First-principles data

* NiCo$_6$Pt (space group P$\bar{6}$m2): r2SCAN+rVV10 net moment 1.50 μB/atom
* Ni$_4$AgGa (space group Cmmm): optB88-vdW density of states within about 0.2 eV of the Fermi level 1.215 states/eV per atom
* TaCoNiAl (space group F-43m): DFT (r2SCAN) (remark: doubtful: a missing or small moment may come from starting with too little spin, or none) lattice constant a 5.912 Å, density 10.46 g/cm³, mean distance to the nearest neighbour 2.560 Å
* Cd$_2$Mg$_2$Se$_3$Te (space group P3m1): DFT-PBEsol onset of strong absorption (10 per μm) 2.697 eV, reflectance at 589 nm 23.29 %, refractive index at 589 nm 2.842, extinction coefficient at 589 nm 0.243, refractive index at 193 nm 1.821, extinction coefficient at 193 nm 1.970
* MgHg$_2$ZnTe$_4$ (space group Pmm2), under uniaxial strain of -1% in the [001] direction: hybrid DFT (HSE06) computed band gap 1.14 eV
* rutile GeO2 (space group P42/mnm), -0.5% uniaxial strain along [100]: PBE0@PBE computed band gap 4.20 eV; vs lab value: unstrained GeO2 (rutile, P42/mnm): optical gap = 5.35 eV (direct-allowed transition)
* Ca2MgO3 (space group Immm): BLYP computed smallest direct gap 4.122 eV
* Au6InGe (space group Cmmm): DFT-PBEsol density of states within about 0.4 eV of the Fermi level 0.327 states/eV per atom, energy relative to the I4/mmm order 6.773 meV/atom
* Nb$_2$O$_5$ (space group C2/m): DFT-PBEsol (remark: doubtful: a label or description may not fit the structure that was computed) hole mass (harmonic mean over directions) 1.169 m_e
* HfZrTi$_2$Pd$_4$Cu$_4$Al$_4$ (space group I$\bar{4}$2m): DFT (r2SCAN) energy of formation -0.60 eV/atom
* Sn4Te3SeH4I4 (space group R3m): PBE0 computed smallest direct gap 1.459 eV
* InAl$_2$NSb$_2$ (space group Cm): DFT (r2SCAN) density of states within about 0.2 eV of the Fermi level 0.241 states/eV per atom
* 4Hb-TaS$_2$ (space group P6$_3$/mmc), under uniaxial strain of +1.5% in the [1$\bar{1}$00] direction: rev-vdW-DF2 computed band gap 0.00 eV
* AlGaTeSSe (space group Pc): DFT-PBEsol hole mass (harmonic mean over directions) 0.488 m_e
* NaPtO$_6$I (space group P312): TPSSh computed band gap 2.95 eV
* PbO$_2$ (space group I4$_1$/amd), (100) biaxial strain, ε = +2%: hybrid DFT (HSE06) volume 16.1 Å³/atom; vs lab value: unstrained PbO2 (P42/mnm): volume = 13.88 Å³/atom (diffraction)
* Y$_2$TaCo$_2$ (space group Immm): DFT-PBEsol volume 18.6 Å³/atom
* C$_4$H$_6$N$_6$O$_3$ (space group C2/c): DD-RSH-CAM computed smallest direct gap 5.477 eV
* Ag5Al2 (space group I4/mmm), at 5 GPa: hybrid DFT (HSE06) computed band gap 0.00 eV
* Zr$_2$Nb$_2$Ta$_4$SiGe$_3$ (space group I4mm), under uniaxial strain of +1.6% in the [001] direction: DFT-PBEsol density of states within about 0.4 eV of the Fermi level 0.450 states/eV per atom, energy relative to the unstrained cell 4.387 meV/atom, uniaxial stress, positive in tension 5.069 GPa
* Sb$_3$AsSeS$_2$ (space group Cm): DFT (LDA) energy of formation -0.05 eV/atom
* Zr$_2$CN (space group C2/m): DFT-PBEsol energy of formation -1.49 eV/atom
* GeSnSTe (space group P2$_1$/m): DFT-PBEsol volume 24.7 Å³/atom
* Ga$_2$Al$_3$AsSb$_4$ (space group Cm), under uniaxial strain of +2% in the [010] direction: hybrid DFT (HSE06) computed band gap 1.05 eV